Relaxed structures from a DFT study of interstitial Pd in ZrSiO4 (I41/amd)

They can include metastable forms and reference structures, such as a clean host or a free molecule. Learned potentials proposed many of the starting structures, and made any amorphous part.

A periodic cell (O168PdSi42Zr42, charge -1, atomic moments summing to 0.8 μB), relaxed in r2SCAN:
253
Lattice="-13.2452 0 5.988 -6.6226 -13.2452 0 3.3113 3.3113 14.9701" pbc="T T T"
O -4.531 -8.253 0.312
Si -3.312 -4.957 0.747
O -7.026 -12.682 1.132
O -6.607 -10.309 1.171
O -9.944 -12.795 1.81
O -3.311 -6.173 1.822
O -3.308 -3.738 1.819
Si -6.619 -4.956 2.245
Zr -3.309 -1.642 2.236
Si -6.66 -11.515 2.262
O -7.841 -8.265 2.672
O -5.402 -8.252 2.681
O -1.232 -1.668 2.683
O -5.4 -1.65 2.672
O -12.025 -11.584 3.314
O -7.838 -4.972 3.314
O -5.399 -4.955 3.316
O -7.862 -11.526 3.359
O -5.456 -11.408 3.398
Zr -9.937 -11.588 3.746
Si -6.625 -8.262 3.749
Zr -9.93 -4.979 3.729
Zr -3.309 -4.956 3.744
Si -6.619 -1.647 3.744
O -9.838 -2.899 4.098
O -9.938 -9.502 4.166
O -9.933 -7.069 4.165
O -3.313 -7.046 4.176
O -3.311 -2.872 4.172
O -3.315 -0.431 4.165
O -13.241 -9.5 4.807
O -6.646 -9.463 4.845
O -13.243 -7.063 4.811
O -6.622 -7.039 4.817
O -6.621 -2.871 4.81
O 0.041 -0.456 4.778
O -6.617 -0.43 4.818
Zr -13.243 -11.589 5.235
Zr -6.621 -11.58 5.241
Si -9.937 -8.286 5.24
Zr -13.247 -4.979 5.236
Zr -6.625 -4.958 5.241
Si -9.925 -1.732 5.227
Si -3.312 -1.649 5.238
O -15.319 -11.528 5.623
O -17.724 -11.402 5.582
O -11.154 -11.587 5.668
O -8.716 -11.599 5.673
O -11.149 -5 5.651
O -8.715 -4.985 5.661
O -4.534 -4.96 5.667
O -2.095 -4.976 5.67
O -11.14 -2.034 6.234
O -15.337 -8.269 6.308
O -11.158 -8.298 6.309
O -8.72 -8.283 6.314
O -4.532 -8.272 6.316
O -8.701 -1.672 6.299
O -4.532 -1.655 6.31
O -2.096 -1.634 6.316
Si -9.934 -11.596 6.739
Si -16.52 -11.517 6.721
Zr -13.248 -8.29 6.735
Zr -6.628 -8.274 6.736
Si -9.937 -5.009 6.732
Si -3.315 -4.967 6.739
Zr -13.288 -1.746 6.734
Zr -6.622 -1.647 6.745
O -13.284 -3.831 7.127
O -13.248 -10.371 7.165
O -6.621 -10.371 7.165
O -13.238 -6.232 7.173
O -6.623 -6.185 7.163
O -6.624 -3.746 7.163
O -6.611 0.443 7.172
O 0.004 0.431 7.157
Pd -11.582 0.058 7.484
O -9.929 -10.378 7.812
O -16.573 -10.31 7.812
O -9.943 -6.234 7.798
O -3.316 -6.186 7.812
O -9.896 -3.832 7.844
O -3.304 -3.747 7.809
O -3.311 0.433 7.812
O -9.519 0.564 7.853
Si -13.235 -11.583 8.245
Zr -16.56 -8.259 8.241
Zr -9.938 -8.293 8.237
Zr -3.315 -8.28 8.235
Si -13.244 -5.006 8.238
Si -6.621 -4.966 8.234
Zr -9.888 -1.748 8.236
Zr -3.301 -1.655 8.231
Si 0.004 1.65 8.229
O -14.468 -8.283 8.667
O -12.026 -8.298 8.667
O -7.845 -8.28 8.658
O -5.404 -8.278 8.657
O -12.039 -2.027 8.733
O -7.791 -1.652 8.653
O -5.369 -1.656 8.667
O -1.212 -1.652 8.658
O -12.002 -11.592 9.303
O -14.465 -4.982 9.31
O -12.031 -4.999 9.319
O -7.834 -4.986 9.314
O -5.398 -4.961 9.302
O -1.214 1.65 9.304
O 1.223 1.652 9.302
O -14.415 -11.518 9.363
Zr -16.528 -11.573 9.734
Si -13.247 -8.285 9.736
Si -6.624 -8.279 9.727
Zr -9.933 -4.98 9.733
Zr -3.31 -4.967 9.731
Si -13.253 -1.729 9.743
Si -6.592 -1.652 9.733
Si 0.007 -1.653 9.729
Zr -3.303 1.651 9.733
O -9.961 -0.435 10.147
O -16.543 -9.486 10.166
O -9.932 -9.506 10.163
O -9.938 -7.067 10.158
O -3.318 -7.059 10.153
O -9.873 -2.901 10.19
O -3.299 -2.876 10.158
O -3.297 -0.436 10.158
O -13.232 -9.492 10.822
O -6.625 -9.498 10.797
O -13.252 -7.065 10.809
O -6.619 -7.059 10.8
O -6.61 -2.871 10.806
O -6.603 -0.431 10.805
O 0.008 -0.433 10.8
O -13.339 -2.897 10.872
Zr -13.234 -11.583 11.234
Si -16.556 -8.267 11.233
Si -9.94 -8.283 11.23
Si -3.313 -8.28 11.224
Zr -13.25 -4.976 11.242
Zr -6.626 -4.964 11.224
Si -9.931 -1.651 11.221
Si -3.304 -1.655 11.228
Zr 0.005 1.66 11.225
O -4.533 -4.958 11.645
O -2.093 -4.963 11.65
O 2.092 1.683 11.649
O -17.773 -11.595 11.663
O -15.335 -11.591 11.656
O -11.157 -4.967 11.658
O -8.713 -4.984 11.656
O -4.525 1.656 11.653
O -2.088 1.657 11.654
O -15.338 -8.269 12.308
O -11.159 -8.277 12.303
O -8.721 -8.276 12.3
O -4.533 -8.279 12.297
O -11.152 -1.675 12.297
O -4.526 -1.651 12.296
O -2.086 -1.65 12.301
O -8.712 -1.628 12.299
Zr -13.248 -8.281 12.73
Zr -6.634 -8.267 12.719
Si -9.934 -4.968 12.724
Si -3.315 -4.957 12.718
Zr -13.244 -1.66 12.723
Zr -6.622 -1.652 12.72
Zr 0.005 -1.649 12.722
Si -9.933 1.653 12.729
Si -3.308 1.659 12.725
O -6.638 -10.362 13.145
O -6.634 -6.172 13.135
O -6.624 -3.74 13.146
O -0.009 0.444 13.143
O -13.247 -10.371 13.156
O -13.247 -6.191 13.157
O -13.241 -3.75 13.172
O -6.622 0.436 13.155
O -16.553 -10.37 13.799
O -9.942 -10.365 13.793
O -9.94 -6.186 13.799
O -3.329 -6.173 13.788
O -9.927 -3.747 13.793
O -3.311 -3.733 13.787
O -9.93 0.436 13.803
O -3.317 0.439 13.795
Zr -9.941 -8.275 14.222
Zr -3.339 -8.261 14.217
Si -13.244 -4.973 14.231
Si -6.623 -4.961 14.217
Zr -9.932 -1.655 14.216
Zr -3.309 -1.646 14.219
Si -6.627 1.654 14.226
Si -0.027 1.663 14.216
O -7.865 -8.275 14.647
O -5.451 -8.205 14.59
O -12.019 -1.654 14.646
O -7.842 -1.666 14.639
O -5.401 -1.661 14.638
O -1.223 -1.64 14.649
O -14.469 -8.284 14.652
O -12.032 -8.283 14.651
O -14.465 -4.976 15.299
O -12.023 -4.974 15.3
O -7.842 -4.967 15.29
O -5.403 -4.956 15.288
O -7.846 1.655 15.295
O -5.406 1.657 15.296
O -1.25 1.661 15.284
O 1.171 1.664 15.298
Si -13.25 -8.285 15.725
Si -6.632 -8.265 15.706
Zr -9.931 -4.964 15.717
Zr -3.306 -4.947 15.711
Si -6.622 -1.662 15.708
Zr -9.934 1.655 15.722
Zr -3.318 1.664 15.721
O -16.561 -9.498 16.139
O -9.934 -9.492 16.138
O -9.936 -7.054 16.144
O -9.926 -2.874 16.136
O -3.305 -2.86 16.139
O -9.938 -0.436 16.143
O -3.317 -0.425 16.145
O -13.249 -9.505 16.797
O -13.248 -7.061 16.79
O -6.62 -7.051 16.784
O -13.246 -2.873 16.787
O -6.618 -2.879 16.785
O -6.626 -0.439 16.767
Si -9.933 -8.276 17.212
Zr -13.242 -4.964 17.217
Zr -6.618 -4.969 17.213
Si -9.932 -1.657 17.212
Zr -6.622 1.65 17.219
O -11.146 -4.957 17.633
O -8.709 -4.966 17.637
O -8.714 1.637 17.643
O -4.524 1.682 17.637
O -15.34 -8.283 18.277
O -11.152 -8.286 18.279
O -11.155 -1.673 18.278
O -8.711 -1.656 18.281
Zr -13.246 -8.27 18.712
Si -9.93 -4.968 18.708
Si -9.935 1.661 18.718
O -13.218 -6.152 19.106
O -13.249 -3.729 19.133
O -6.663 2.854 19.176
O -9.995 0.411 19.749
O -9.905 2.877 19.792
Si -13.242 -4.952 20.202
O -12.034 -1.669 20.625

A periodic cell (O168PdSi42Zr42, charge +1, atomic moments summing to 1 μB), relaxed in r2SCAN:
253
Lattice="-13.2452 0 5.988 -6.6226 -13.2452 0 3.3113 3.3113 14.9701" pbc="T T T"
O -4.531 -8.27 0.318
Si -3.313 -4.952 0.744
O -6.677 -10.322 1.135
O -6.96 -12.757 1.227
O -9.935 -12.801 1.815
O -3.311 -6.171 1.817
O -3.316 -3.736 1.821
Si -6.624 -4.947 2.249
Zr -3.341 -1.648 2.25
Si -6.779 -11.46 2.262
O -7.841 -8.277 2.672
O -5.403 -8.271 2.664
O -1.233 -1.701 2.665
O -5.414 -1.642 2.673
O -12.036 -11.589 3.309
O -5.463 -11.523 3.269
O -7.843 -4.955 3.319
O -5.403 -4.957 3.319
O -7.909 -11.466 3.385
Si -6.619 -8.272 3.744
Zr -9.933 -4.972 3.739
Zr -3.315 -4.954 3.745
Si -6.632 -1.653 3.746
Zr -9.977 -11.579 3.758
O -9.955 -9.496 4.167
O -9.938 -7.058 4.168
O -3.317 -7.048 4.164
O -9.943 -2.878 4.163
O -3.315 -2.867 4.168
O -3.307 -0.429 4.164
O -13.228 -9.502 4.808
O -6.603 -9.493 4.819
O -13.247 -7.069 4.81
O -6.623 -7.054 4.816
O -6.616 -2.873 4.816
O -6.632 -0.435 4.821
O 0.012 -0.434 4.761
Zr -13.223 -11.588 5.225
Si -9.939 -8.279 5.24
Zr -13.251 -5.001 5.225
Zr -6.62 -4.965 5.241
Si -9.917 -1.669 5.24
Si -3.303 -1.647 5.24
Zr -6.637 -11.586 5.261
O -17.716 -11.504 5.639
O -15.284 -11.478 5.602
O -11.149 -11.594 5.671
O -8.713 -11.603 5.687
O -11.159 -4.973 5.67
O -8.715 -4.98 5.66
O -4.531 -4.962 5.663
O -2.094 -4.966 5.664
O -15.339 -8.28 6.307
O -11.155 -8.283 6.315
O -8.714 -8.291 6.306
O -4.534 -8.265 6.314
O -11.152 -1.695 6.317
O -8.704 -1.715 6.32
O -4.522 -1.649 6.311
O -2.082 -1.641 6.309
Si -9.932 -11.599 6.75
Si -16.451 -11.49 6.701
Zr -13.244 -8.294 6.737
Zr -6.625 -8.274 6.737
Si -9.931 -5.005 6.73
Si -3.312 -4.964 6.737
Zr -13.339 -1.769 6.726
Zr -6.594 -1.659 6.735
O -13.279 -3.799 7.138
O -13.237 -10.377 7.163
O -6.61 -10.377 7.159
O -13.246 -6.214 7.162
O -6.626 -6.187 7.161
O -6.617 -3.749 7.16
O -6.623 0.432 7.17
O 0.016 0.435 7.151
Pd -11.565 0.211 7.605
O -9.934 -10.377 7.815
O -16.528 -10.34 7.832
O -9.934 -6.214 7.808
O -3.313 -6.183 7.81
O -9.912 -3.795 7.819
O -3.306 -3.744 7.807
O -3.311 0.428 7.817
O -9.544 0.483 7.765
Si -13.224 -11.591 8.239
Zr -9.937 -8.296 8.233
Zr -3.317 -8.271 8.232
Zr -16.556 -8.24 8.234
Si -13.25 -5.002 8.238
Si -6.621 -4.969 8.234
Zr -3.293 -1.656 8.236
Si 0.009 1.65 8.234
Zr -9.835 -1.775 8.264
O -14.468 -8.284 8.661
O -12.027 -8.29 8.661
O -7.845 -8.285 8.656
O -5.406 -8.279 8.656
O -12.035 -1.862 8.675
O -7.798 -1.69 8.667
O -5.375 -1.653 8.659
O -1.205 -1.651 8.655
O -12.006 -11.597 9.308
O -14.426 -11.548 9.342
O -14.468 -4.976 9.307
O -12.024 -4.972 9.301
O -7.841 -4.971 9.307
O -5.402 -4.967 9.305
O -1.213 1.649 9.301
O 1.226 1.653 9.309
Si -13.247 -8.284 9.732
Si -6.626 -8.28 9.728
Zr -9.931 -5.003 9.741
Zr -3.311 -4.961 9.727
Si -13.262 -1.706 9.735
Si -6.58 -1.659 9.742
Si 0.014 -1.651 9.729
Zr -3.301 1.649 9.733
Zr -16.487 -11.546 9.755
O -9.94 -0.442 10.112
O -16.557 -9.486 10.165
O -9.935 -9.507 10.158
O -9.939 -7.071 10.155
O -3.313 -7.054 10.156
O -9.883 -2.888 10.165
O -3.302 -2.872 10.155
O -3.297 -0.435 10.158
O -13.24 -9.497 10.812
O -6.623 -9.497 10.803
O -13.248 -7.062 10.802
O -6.625 -7.061 10.802
O -13.287 -2.888 10.839
O -6.598 -2.875 10.812
O -6.609 -0.431 10.8
O 0.014 -0.431 10.8
Si -16.56 -8.259 11.232
Si -9.943 -8.289 11.229
Si -3.312 -8.277 11.221
Zr -13.25 -4.979 11.236
Zr -6.621 -4.967 11.226
Si -3.304 -1.654 11.23
Si -9.926 -1.644 11.218
Zr -6.596 1.661 11.239
Zr 0.001 1.659 11.227
O -17.767 -11.593 11.622
O -15.34 -11.585 11.648
O -11.152 -4.965 11.647
O -4.531 -4.954 11.646
O -2.09 -4.951 11.644
O -8.714 -4.979 11.65
O -4.522 1.656 11.653
O -2.086 1.661 11.653
O 2.092 1.681 11.667
O -15.34 -8.267 12.3
O -11.161 -8.279 12.301
O -8.724 -8.278 12.299
O -4.53 -8.277 12.303
O -11.153 -1.653 12.278
O -2.087 -1.65 12.302
O -8.709 -1.625 12.291
O -4.525 -1.647 12.301
Si -16.566 -11.587 12.723
Zr -13.25 -8.279 12.726
Zr -6.645 -8.271 12.718
Si -9.934 -4.964 12.723
Si -3.309 -4.945 12.713
Zr -13.24 -1.666 12.725
Zr -6.616 -1.653 12.726
Zr -0.001 -1.651 12.72
Si -3.305 1.662 12.726
O -13.245 -6.187 13.149
O -6.625 -6.179 13.143
O -6.628 -3.742 13.147
O -6.626 0.439 13.149
O -0.018 0.441 13.142
O -13.25 -10.37 13.152
O -6.632 -10.362 13.152
O -13.238 -3.75 13.158
O -16.568 -10.366 13.79
O -9.94 -10.363 13.795
O -9.94 -6.181 13.796
O -3.312 -6.17 13.778
O -9.93 -3.739 13.787
O -3.309 -3.731 13.793
O -9.942 0.439 13.792
O -3.312 0.444 13.798
Zr -9.945 -8.272 14.218
Zr -3.353 -8.237 14.186
Si -13.243 -4.97 14.226
Si -6.624 -4.96 14.219
Zr -9.927 -1.651 14.215
Zr -3.309 -1.637 14.22
Si -6.631 1.656 14.225
Si -0.036 1.658 14.212
O -14.474 -8.283 14.643
O -12.033 -8.281 14.647
O -7.859 -8.277 14.641
O -5.43 -8.245 14.618
O -12.015 -1.652 14.639
O -7.841 -1.652 14.643
O -5.402 -1.649 14.646
O -1.222 -1.641 14.646
O -14.464 -4.969 15.294
O -12.023 -4.969 15.296
O -7.842 -4.962 15.291
O -5.403 -4.953 15.29
O 1.183 1.633 15.288
O -7.851 1.655 15.297
O -5.414 1.658 15.298
O -1.242 1.666 15.294
Si -13.255 -8.282 15.714
Si -6.64 -8.27 15.71
Zr -9.932 -4.961 15.714
Zr -3.313 -4.917 15.707
Si -6.622 -1.651 15.717
Zr -9.935 1.66 15.722
Zr -3.327 1.665 15.717
O -16.56 -9.496 16.141
O -9.938 -9.495 16.134
O -9.933 -7.053 16.134
O -9.93 -2.868 16.136
O -3.312 -2.854 16.144
O -9.931 -0.427 16.146
O -3.315 -0.42 16.146
O -13.26 -9.499 16.793
O -13.257 -7.06 16.785
O -6.631 -7.053 16.784
O -13.237 -2.871 16.787
O -6.621 -2.87 16.791
O -6.629 -0.432 16.791
Si -9.941 -8.274 17.199
Zr -13.243 -4.959 17.211
Zr -6.625 -4.962 17.212
Si -9.932 -1.652 17.212
Zr -6.627 1.656 17.22
O -11.151 -4.968 17.635
O -8.713 -4.963 17.631
O -4.541 1.66 17.646
O -8.712 1.672 17.66
O -15.35 -8.285 18.297
O -11.155 -8.282 18.266
O -11.151 -1.659 18.285
O -8.715 -1.656 18.29
Zr -13.235 -8.259 18.689
Si -9.931 -4.974 18.704
Si -9.934 1.674 18.728
O -13.248 -6.165 19.114
O -13.245 -3.732 19.134
O -6.605 2.888 19.171
O -9.959 0.434 19.787
O -9.923 2.875 19.834
Si -13.246 -4.955 20.2
O -12.028 -1.651 20.628

A periodic cell (O168PdSi42Zr42, charge +3, atomic moments summing to 0.9 μB), relaxed in r2SCAN with forces of up to 0.13 eV/Å left:
253
Lattice="-13.2452 0 5.988 -6.6226 -13.2452 0 3.3113 3.3113 14.9701" pbc="T T T"
O -4.532 -8.291 0.329
Si -3.311 -4.946 0.742
O -6.761 -10.341 1.102
O -6.899 -12.817 1.237
O -9.913 -12.807 1.818
O -3.31 -6.165 1.816
O -3.315 -3.731 1.82
Si -6.819 -11.451 2.233
Si -6.627 -4.946 2.253
Zr -3.369 -1.653 2.258
O -1.227 -1.712 2.65
O -7.841 -8.287 2.674
O -5.404 -8.298 2.654
O -5.427 -1.642 2.679
O -12.03 -11.598 3.307
O -7.845 -4.954 3.327
O -5.404 -4.962 3.322
O -7.865 -11.48 3.408
Zr -9.974 -11.577 3.749
Si -6.614 -8.289 3.74
Zr -9.937 -4.968 3.746
Zr -3.313 -4.948 3.748
Si -6.649 -1.658 3.746
O -9.951 -9.503 4.163
O -9.939 -7.059 4.165
O -3.322 -7.047 4.159
O -9.992 -2.853 4.203
O -3.318 -2.86 4.162
O -3.296 -0.426 4.162
O -13.228 -9.515 4.806
O -6.565 -9.539 4.788
O -13.248 -7.083 4.807
O -6.623 -7.076 4.817
O -6.621 -2.874 4.821
O -6.643 -0.437 4.82
O -0.013 -0.392 4.766
Zr -13.209 -11.591 5.221
Si -9.935 -8.282 5.235
Zr -13.25 -5.026 5.209
Zr -6.622 -4.975 5.239
Si -9.907 -1.62 5.238
Si -3.289 -1.645 5.239
Zr -6.673 -11.587 5.329
O -15.292 -11.473 5.572
O -11.152 -11.601 5.665
O -8.726 -11.596 5.692
O -11.166 -4.981 5.669
O -8.719 -4.974 5.664
O -4.531 -4.962 5.662
O -2.093 -4.957 5.656
O -17.782 -11.602 5.867
O -15.34 -8.284 6.302
O -11.153 -8.286 6.311
O -8.706 -8.302 6.297
O -4.541 -8.258 6.316
O -8.718 -1.715 6.338
O -4.512 -1.643 6.304
O -2.065 -1.649 6.301
O -11.178 -1.523 6.326
Si -16.377 -11.434 6.714
Zr -13.243 -8.301 6.736
Zr -6.622 -8.265 6.744
Si -9.938 -5.015 6.727
Si -3.31 -4.962 6.734
Zr -13.425 -1.82 6.68
Zr -6.569 -1.669 6.725
Si -9.946 -11.602 6.757
O -13.246 -10.387 7.162
O -6.629 -10.379 7.167
O -13.25 -6.215 7.151
O -6.63 -6.184 7.158
O -13.237 -3.79 7.155
O -6.62 -3.747 7.16
O -6.642 0.425 7.162
O 0.003 0.44 7.165
Pd -11.58 0.189 7.494
O -9.65 0.448 7.73
O -9.946 -10.381 7.815
O -9.93 -6.215 7.811
O -3.313 -6.182 7.806
O -9.953 -3.783 7.803
O -3.307 -3.741 7.804
O -3.317 0.423 7.815
O -16.425 -10.336 7.863
Si -13.217 -11.603 8.235
Zr -9.935 -8.305 8.23
Zr -3.315 -8.27 8.23
Zr -16.552 -8.219 8.233
Si -13.244 -5.016 8.238
Si -6.623 -4.967 8.235
Zr -3.277 -1.659 8.242
Zr -9.761 -1.819 8.299
Si -0.001 1.653 8.254
O -5.364 -1.653 8.65
O -14.47 -8.277 8.659
O -12.029 -8.292 8.654
O -7.845 -8.282 8.651
O -5.406 -8.274 8.659
O -7.777 -1.685 8.675
O -1.197 -1.656 8.652
O -12.012 -1.637 8.654
O -18.605 -11.669 8.981
O -14.438 -11.601 9.323
O -12.01 -11.601 9.309
O -14.465 -4.974 9.299
O -12.018 -4.98 9.297
O -7.851 -4.957 9.3
O -5.405 -4.972 9.305
O -1.222 1.65 9.313
O 1.217 1.659 9.317
Si -13.247 -8.286 9.728
Si -6.628 -8.279 9.728
Zr -3.309 -4.962 9.724
Si 0.019 -1.651 9.729
Si -13.274 -1.649 9.733
Zr -3.303 1.644 9.739
Zr -16.447 -11.528 9.794
Zr -9.931 -5.026 9.752
Si -6.549 -1.658 9.751
O -9.92 -0.44 10.098
O -16.575 -9.485 10.171
O -9.938 -9.512 10.153
O -9.941 -7.081 10.153
O -3.29 -7.053 10.159
O -9.89 -2.884 10.162
O -3.301 -2.874 10.154
O -3.297 -0.439 10.159
O -13.255 -9.507 10.8
O -6.63 -9.495 10.804
O -13.245 -7.062 10.796
O -6.636 -7.059 10.801
O -13.224 -2.866 10.789
O -6.59 -2.877 10.811
O -6.596 -0.43 10.803
O 0.014 -0.434 10.802
Si -16.569 -8.252 11.236
Si -9.95 -8.299 11.226
Si -3.295 -8.275 11.218
Zr -13.246 -4.976 11.225
Zr -6.617 -4.966 11.229
Si -3.302 -1.657 11.231
Si -9.923 -1.634 11.221
Zr -6.587 1.655 11.25
Zr -0.003 1.655 11.23
O -17.782 -11.594 11.587
O -11.149 -4.968 11.64
O -8.715 -4.984 11.646
O -4.528 -4.954 11.647
O -2.085 -4.948 11.642
O -15.35 -11.577 11.654
O -4.526 1.653 11.652
O -2.091 1.658 11.656
O 2.086 1.676 11.665
O -15.344 -8.266 12.294
O -11.167 -8.284 12.295
O -8.731 -8.281 12.297
O -4.529 -8.267 12.289
O -4.523 -1.653 12.304
O -2.085 -1.656 12.304
O -11.155 -1.635 12.269
O -8.706 -1.626 12.288
Si -16.59 -11.584 12.719
Zr -13.255 -8.278 12.717
Zr -6.664 -8.275 12.703
Si -9.933 -4.964 12.721
Si -3.305 -4.938 12.708
Zr -13.228 -1.671 12.73
Zr -6.614 -1.656 12.733
Zr -0.001 -1.656 12.718
Si -3.31 1.661 12.727
O -13.253 -10.37 13.147
O -13.247 -6.184 13.137
O -6.615 -6.19 13.149
O -13.238 -3.748 13.137
O -6.63 -3.746 13.146
O -6.629 0.441 13.147
O -0.032 0.436 13.144
O -6.648 -10.363 13.15
O -16.596 -10.363 13.783
O -9.949 -10.366 13.795
O -9.94 -6.182 13.792
O -3.302 -6.17 13.771
O -9.93 -3.736 13.782
O -3.305 -3.734 13.799
O -9.965 0.442 13.784
O -3.319 0.444 13.8
Zr -3.407 -8.217 14.139
Zr -9.951 -8.274 14.212
Si -13.243 -4.967 14.214
Si -6.625 -4.965 14.217
Zr -9.923 -1.65 14.216
Zr -3.31 -1.633 14.219
Si -6.642 1.658 14.221
Si -0.075 1.656 14.203
O -14.473 -8.28 14.632
O -12.032 -8.277 14.637
O -7.859 -8.279 14.639
O -5.427 -8.287 14.625
O -12.015 -1.655 14.634
O -7.839 -1.646 14.649
O -1.219 -1.649 14.646
O -5.401 -1.647 14.652
O -14.461 -4.962 15.286
O -12.026 -4.964 15.288
O -7.841 -4.967 15.293
O -5.402 -4.951 15.288
O 1.153 1.629 15.279
O -7.86 1.656 15.296
O -5.428 1.658 15.301
O -1.261 1.666 15.302
Si -13.254 -8.278 15.697
Si -6.649 -8.278 15.71
Zr -9.935 -4.963 15.707
Zr -3.322 -4.906 15.707
Si -6.622 -1.647 15.724
Zr -9.946 1.661 15.719
Zr -3.347 1.662 15.712
O -16.541 -9.496 16.145
O -9.935 -9.501 16.132
O -9.925 -7.055 16.13
O -9.93 -2.872 16.134
O -9.93 -0.426 16.144
O -3.315 -0.42 16.149
O -3.312 -2.856 16.151
O -13.257 -9.491 16.784
O -13.251 -7.064 16.781
O -6.615 -7.063 16.786
O -13.235 -2.872 16.788
O -6.619 -2.866 16.798
O -6.627 -0.43 16.806
Si -9.93 -8.277 17.188
Zr -13.248 -4.951 17.198
Zr -6.627 -4.958 17.207
Si -9.933 -1.654 17.206
Zr -6.643 1.652 17.21
O -11.162 -4.988 17.639
O -8.715 -4.971 17.63
O -8.713 1.682 17.663
O -4.561 1.653 17.652
O -15.343 -8.282 18.327
O -11.147 -8.281 18.255
O -11.149 -1.668 18.285
O -8.718 -1.66 18.29
Zr -13.21 -8.261 18.634
Si -9.935 -4.988 18.699
Si -9.941 1.677 18.718
O -13.289 -6.208 19.147
O -13.245 -3.752 19.131
O -6.591 2.929 19.172
O -9.961 0.431 19.782
O -9.952 2.874 19.834
Si -13.253 -4.967 20.203
O -12.018 -1.641 20.634

A periodic cell (O64PdSi16Zr16, charge +4), relaxed in r2SCAN with forces of up to 0.17 eV/Å left:
97
Lattice="6.6226 -6.6226 5.988 6.6226 6.6226 5.988 -6.6226 -6.6226 5.988" pbc="T T T"
Pd 1.611 0.199 1.52
O -1.227 -1.707 2.659
O 1.251 -1.426 2.681
Si -0.036 -1.618 3.744
Zr 3.447 1.716 3.799
O 3.336 -0.42 4.147
O 3.316 -2.864 4.189
O 0.085 -2.88 4.745
O -0.019 -0.442 4.865
Zr 0.043 -4.955 5.2
Si 3.308 -1.618 5.254
O -2.075 -4.879 5.559
O 2.071 1.666 5.588
O 4.499 -4.966 5.675
O 2.082 -4.948 5.688
O 4.532 1.723 5.666
O -4.598 -5.066 6.095
O 2.087 -1.636 6.317
O 4.53 -1.614 6.307
Zr 6.388 4.882 6.617
Zr 6.624 -1.553 6.712
Si 3.272 1.682 6.699
Si 3.296 -4.957 6.775
Si -3.087 -4.844 6.766
Zr 0.011 -1.675 6.761
O 6.369 -6.265 7.098
O -0.004 -3.742 7.13
O 6.621 0.504 7.106
O -0.023 -6.156 7.175
O 6.486 -3.637 7.239
O 6.703 2.918 7.177
O -3.023 -6.182 7.789
O 3.265 -6.195 7.814
O 3.271 0.467 7.776
O 3.279 2.894 7.784
O -3.112 -3.702 7.865
O 3.364 -3.74 7.85
Si 0.038 -4.925 8.236
Zr 3.302 -1.634 8.223
Si 6.656 1.673 8.217
Zr -3.146 -8.406 8.334
Zr 3.292 -8.256 8.261
O -1.22 -1.635 8.641
O 5.38 -1.516 8.629
O 7.856 -1.458 8.581
O -1.163 -8.306 8.725
O 1.236 -8.247 8.688
Si 6.537 -4.283 8.685
O 1.228 -1.657 8.656
O 7.964 -5.096 8.942
O -1.166 -4.947 9.332
O 1.246 -4.923 9.306
O 5.431 1.649 9.27
O 7.849 1.602 9.319
O 5.389 -5.124 9.4
Si 6.641 -1.604 9.625
Zr 3.362 1.677 9.616
Si -0.003 -1.62 9.702
Si 0.063 -8.278 9.796
Zr 3.303 -4.963 9.759
Zr 9.925 1.634 9.762
O 6.733 -3.22 10.06
O 9.838 -2.856 10.131
O 3.272 -9.523 10.171
O 3.328 -7.061 10.16
O 3.276 -2.831 10.211
O 3.334 -0.359 10.181
O 9.9 -0.418 10.171
O 0.026 -7.026 10.806
O -0.04 -2.851 10.782
O -0.035 -0.406 10.772
O 0.047 -9.484 10.865
O 6.601 -0.621 10.887
Si 3.325 -8.284 11.228
Zr 0.039 -4.95 11.222
Si 9.815 -1.651 11.208
Si 3.343 -1.583 11.235
Zr -0.115 -11.556 11.273
Zr 6.553 -5.092 11.387
O 2.1 -4.973 11.654
O 4.53 -4.905 11.718
O 2.118 -8.286 12.309
O 4.563 -8.277 12.277
O 4.537 -1.728 12.337
O 8.618 -1.701 12.29
O 11.035 -1.678 12.284
O 2.055 -1.431 12.326
Si 3.288 -4.955 12.749
Zr 6.632 -1.572 12.843
O 6.651 -3.72 13.132
O 6.64 -6.159 13.23
O 3.352 -6.157 13.821
O 3.222 -3.734 13.821
Zr 3.33 -8.22 14.199
Si 6.653 -4.906 14.284
O 5.399 -4.867 15.317
O 7.852 -4.914 15.393
